Calculated properties

Formula & Symmetry & System & Functional & Remark & Result & lab value \\
\hline
Al4Co4NbTaTi2 & Cm & - & r²SCAN & - & formation energy -0.28 eV atom⁻¹ & - \\
NdOAt & P4/nmm & - & LDA & - & maximum site-projected spin moment 3.045 Bohr magnetons & - \\
C40 tungsten disilicide & - & - & LDA & - & atomic volume 13.1 A^3/atom & WSi2 (I4/mmm): volume = 13.48 Å³/atom (diffraction) \\
CoTi6S2 & P-62m & - & PBEsol & - & formation energy -0.90 eV atom⁻¹ & - \\
LuCoGaO4 & Cm & at 3 GPa & HSE06 & - & average electron effective mass 0.39 m₀ & - \\
Ti2HfTe6 & P-31m & (0001) biaxial strain, ε∥ = +2.4%, ε⊥ = 0 & HSE06+D3(BJ) & doubtful: the average over energy may be far from the value at the Fermi level itself, and can even change the other way & mean density of states in a window of roughly ±0.2 eV centred on EF 0.199 states/eV per atom & - \\
AlTiO3 & Pnma & +1.5% isotropic strain within the (001) plane & r²SCAN & - & spectral reflectance at 589 nm 9.906 %; 589 nm refractive index 1.915; optical extinction coefficient at a wavelength of 589 nm 0.066; 193 nm refractive index 2.420; optical extinction coefficient at a wavelength of 193 nm 1.226 & - \\
HgMnCl2 & C2/m & - & PBEsol & - & formation energy -0.70 eV atom⁻¹ & - \\
In2ScN3 & P3m1 & - & PET-OMat-S (machine-learned potential) & - & frequency of the lowest Γ-point optical mode (negative values denote imaginary frequencies) 51.43 cm⁻¹ & - \\
FeMnGe & Pmmn & +0.8% isotropic strain within the (001) plane & r²SCAN & - & mean density of states in a window of roughly ±0.2 eV centred on EF 0.488 states/eV per atom; spin polarization around the Fermi energy -35.18 %; maximum site-projected spin moment 3.427 Bohr magnetons; element-resolved orbital moment for the most magnetic element 0.018 Bohr magnetons; energy relative to the unstrained structure 1.094 meV/atom; mean in-plane stress σ∥ (positive = tensile) 1.333 GPa & - \\
Mg4VO5 & I4/m & spins 120° spiral & PBEsol & - & maximum site-projected spin moment 2.495 Bohr magnetons; energy relative to the ferromagnetically initialized solution -69.88 meV per V atom & - \\
InAlPAs & P3m1 & +3% uniaxial strain along [1-100] & r2SCAN+D3(BJ) & - & harmonic mean of the directional hole effective masses 0.237 m₀; energy relative to the unstrained structure 6.753 meV/atom; applied uniaxial stress (σ > 0 for tension) 3.063 GPa & - \\
PbFeTi & P6_3/mmc & - & optB88-vdW & not the ground state; doubtful & maximum site-projected spin moment 1.460 Bohr magnetons & - \\
elpasolite SmNaCs2Cl6 & - & at p = 6 GPa & r²SCAN & - & net magnetization 0.50 μB/atom & - \\
K4HClBr2 & P2/m & - & r2SCAN-L & - & average electron effective mass 0.84 m₀ & - \\
Ga2AlP3 & Cm & - & PBEsol & - & harmonic mean of the directional hole effective masses 0.305 m₀ & - \\